Simulation summary

Crystal; Space group; Case; Functional; Result; experimental value
LiH2I; P21/m, #11; -; HSE06+D3(BJ); calculated smallest direct gap 5.877 eV; -
NaLaTi2O6; P4/mmm, #123; under uniaxial strain of -1.6% in the [110] direction; r²SCAN; calculated smallest direct gap 2.602 eV; -
rutile SnO2; P42/mnm, #136; ε = +1.6% along [110], all other strain components zero; HSE; "calculated smallest direct gap 2.764 eV; energy relative to the unstrained cell 3.902 meV/atom; uniaxial stress, positive in tension 6.322 GPa"; unstrained SnO2 (rutile, P42/mnm): band gap = 3.7 eV
PbV2O6; P-31m, #162; -; HSE; "calculated smallest direct gap 1.801 eV; hole mass (harmonic mean over directions) 0.585 m_e"; PbV2O6 (Pnma): band gap = 2.6 eV